Experimentally, W (Im-3m) has a product of resistivity and mean free path of 10.1 10⁻¹⁶ Ω m² (film, by Fuchs' model, Fuchs-Sondheimer fit of resistivity against thickness). Experimentally, unstrained W (Im-3m) has a plasma energy of 6.4 eV. When W (Im-3m) (+2.25% uniaxial strain along [110]) is calculated with GGA-PBEsol, the density of states within about 0.2 eV of the Fermi level is 0.471 states/eV per atom, the mean Fermi velocity is 8.136 10⁵ m/s, the Drude plasma energy (mean over directions) is 7.729 eV, the resistivity times mean free path, ρλ (mean over directions) is 7.976 10⁻¹⁶ Ω m² and the uniaxial stress, positive in tension is 8.092 GPa. When unstrained FeGe2 (I4/mcm) is measured, the ordered moment is 1.2 μB (for Fe). We ran r²SCAN on FeGe2 (I4/mcm) (+2.4% biaxial strain in the (110) plane) and found that its density of states within about 0.2 eV of the Fermi level is 0.374 states/eV per atom, its spin polarisation near the Fermi level is -0.47 %, its largest spin moment on one atom is 2.189 μB, its energy relative to the unstrained cell is 11.52 meV/atom and its mean in-plane stress, positive in tension is 5.266 GPa. We ran optB88-vdW on orthorhombic Sc4PAs3 (Cmmm) (uniaxial strain ε = -1.5% along [010]) and found that its density of states within about 0.2 eV of the Fermi level is 0.133 states/eV per atom. When monoclinic Al2TaTi (P2/m) is calculated with HISS, the density of states within about 0.2 eV of the Fermi level is 0.476 states/eV per atom and the mean Fermi velocity is 3.626 10⁵ m/s.